In the lab, AlN (P63mc) shows a volume of 10.43 Å³/atom (diffraction). aluminium nitride (AlN) (P4_2/mnm, No. 136) was studied in r²SCAN+D3(BJ), where its volume equals 10.7 Å3/atom.
Substitutional S on the O site (site 3 of 6) in BaLaZnNbO6 (P1, No. 1) (on 1 of 24 sublattice sites) was studied in hybrid DFT (HSE06), where its calculated largest energy gap near the Fermi level equals 4.421 eV and its calculated gap between the highest occupied and lowest unoccupied levels equals 4.421 eV.
the Sr2CuP2O8(001) surface (C2/m, No. 12) (6.3 Å thick film) was studied in HISS (remark: not the ground state), where its net magnetic moment μ equals 0.08 μ_B/atom.
Within AM05, the YScN2(110) surface (I4_1/amd, No. 141) (9.9 Å thick film) (remark: doubtful: it includes the strain energy of another functional's geometry) is found to have an E_surf of 2.26 J/m2.
the Zr8Au(001) surface (I4/mmm, No. 139) (8.4 Å thick film) was studied in HISS (remark: doubtful: it includes the strain energy of another functional's geometry), where its E_surf equals 1.53 J/m2.
Ca2Cu3Zn (P6_3/mmc, No. 194) was studied in r²SCAN+rVV10, where its volume equals 17.4 Å3/atom.
Within DFT (r2SCAN), the MoPd2(100) surface (Cmcm, No. 63) (16.4 Å thick film) is found to have a workfunction of 4.97 eV.
Within MACE-MPA-0 (machine-learned potential), Ta3NbNi2Si4 (Cm) is found to have a K_0 of 229 GPa.
Sr2ZnAl3 (Cm, No. 8) was studied in vdW-DF-cx, where its N(E) within ~0.2 eV of E_F equals 0.433 states/eV per atom.
Within DFT (LDA), substitutional Co on the Ti site in karrooite (magnesium dititanate) (Cmcm, No. 63) (on 1 of 12 sublattice sites) (remark: doubtful: it includes the strain energy of another functional's geometry) is found to have a substitution energy of 8.48 eV.
Within DFT (LDA), the (110) surface plane of dicadmium stannate (Cd2SnO4) (C2/m, No. 12) (12.5 Å thick film) (remark: doubtful: it includes the strain energy of another functional's geometry) is found to have an E_surf of 0.68 J/m2.
A neutral native W interstitial in VNbW2O10 (P4mm, No. 99) (28-atom supercell) was studied in DFT-PBEsol (remark: doubtful: the moment doesn't fit the electron count, so bands are partly filled on this k-mesh), where its N(E) within ~0.4 eV of E_F equals 0.273 states/eV per atom, its DOS spin polarization near E_F equals 3.56 %, its total spin moment m_s of the cell equals 1.311 μB and its largest atomic spin magnetic moment equals 0.591 μB.